Computed values

Compound  Space group  Case  Method  Formation energy [eV per atom]  experiment
hexagonal Sr₃CoN₃  P6₃/m, #176  -  DFT (r2SCAN)  -0.71  -
orthorhombic HfMnSi  Pnma, #62  -  DFT (r2SCAN)  -0.73  -
hexagonal La₃ZnAlS₇  P6₃, #173  -  hybrid DFT (HSE06)  -1.95  -
hexagonal Zr₆RuBi₂  P-62m, #189  -  DFT (r2SCAN)  -0.45  -
triclinic Zr₁₅VO₃₂  P1, #1  -  r2SCAN+U  -3.74  -
orthorhombic InMoO₄  Cmmm, #65  -  DFT (r2SCAN)  -1.96  -
C49 hafnium digermanide  -  -  DFT (r2SCAN)  -0.49  -
Mg2C  Fm-3m  no spin  DFT (r2SCAN)  0.16  -
cubic Li₇NbP₄  P-43m, #215  -  hybrid DFT (HSE06)  -0.79  -
rhombohedral MgCl₄  R-3m, #166  -  r2SCAN+rVV10  -1.38  -
orthorhombic CsAu₃Ga₂  Pnma, #62  -  DFT (r2SCAN)  -0.35  -
rhombohedral CoNi  R-3m, #166  -  DFT (r2SCAN)  0.02  -
monoclinic La₁₆ReO₁₆Se₃S₈  Cm, #8  -  DFT (r2SCAN)  -3.02  -
CsCo3O6  Cmcm  -  DFT (r2SCAN)  -1.38  -
orthorhombic HfWRe  Imma, #74  -  DFT (r2SCAN)  -0.32  -
Zr3PbC  Pm-3m  -  DFT (r2SCAN)  -0.50  -
tetragonal Ta₃₆B₂₄F  P4/m, #83  ISPIN = 1  DFT (r2SCAN)  -0.70  -
monoclinic W₂NCl₉  P2₁/c, #14  -  r2SCAN+rVV10  -1.07  -
rhombohedral Ag₁₆Ta₁₅WO₄₈  R-3, #148  -  DFT (r2SCAN)  -2.19  -
monoclinic LaY₇Ni₄F₃₂  Cm, #8  -  r2SCAN+U  -3.85  -
orthorhombic Hf₂AgN  Cmcm, #63  -  hybrid DFT (HSE06)  -0.95  -
Nb25S48  Cm  -  r2SCAN+rVV10  -1.25  -
tetragonal Fe₁₄GaGe  P4/mmm, #123  -  DFT (r2SCAN)  0.00  -
trigonal NdHfSbO₆  P312, #149  -  DFT (r2SCAN)  -2.92  -
marcasite-type ruthenium diantimonide  -  -  r2SCANh  -0.37  formation enthalpy = -50.39 kJ/mol (powder, high-temperature direct synthesis calorimetry)
trigonal Mg₂Ti₄O₉  P-3c1, #165  -  DFT (r2SCAN)  -3.20  -
cubic Y₃ScO₆  Ia-3, #206  -  DFT (r2SCAN)  -3.85  -
orthorhombic sodium chromate  Cmcm, #63  -  DFT (r2SCAN)  -2.06  formation enthalpy = -1342 kJ/mol (298 K, Barin's thermochemical tables)
orthorhombic ScCrB₄  Pbam, #55  -  DFT (r2SCAN)  -0.74  -
Zn8WP8Se7S16  Cm  -  r2SCAN+D4  -0.36  -
orthorhombic Zr₄N  Cmce, #64  -  DFT (r2SCAN)  -0.83  -
tetragonal CdIn₂GeN₄  I-42m, #121  -  DFT (r2SCAN)  -0.09  -